First-principles data

Q: What does r2SCAN meta-GGA give for BaBOF3 in Cc?
A: The volume per atom is 12.7 Å³/atom.
In experiments on BaBOF3 (Pnma), the volume is 14.17 Å³/atom (diffraction).

Task: estimate the DFT (PBE) result for Ga5RhU in P4/mmm.
Answer: volume per atom 18.1 Å³/atom

Q: What does HSE06 hybrid DFT give for WBiLuO6 in Pc?
A: The volume per atom is 13.3 Å³/atom.

Task: estimate the r2SCAN meta-GGA result for AgLuSe2 in R-3m.
Answer: volume per atom 29.0 Å³/atom

Q: What does r2SCAN meta-GGA give for OsSi4As3P in P1?
A: The volume per atom is 18.3 Å³/atom.

Q: What does r²SCAN+rVV10 give for NaAgCu2O4 in C2/m?
A: The volume per atom is 11.4 Å³/atom.

Q: What does r²SCAN+U+rVV10 give for Mn11ZrSi16O48 in C222?
A: The volume per atom is 10.5 Å³/atom.

Task: estimate the HSE06 hybrid DFT result for CaPb2F6 in P-3m1.
Answer: volume per atom 16.3 Å³/atom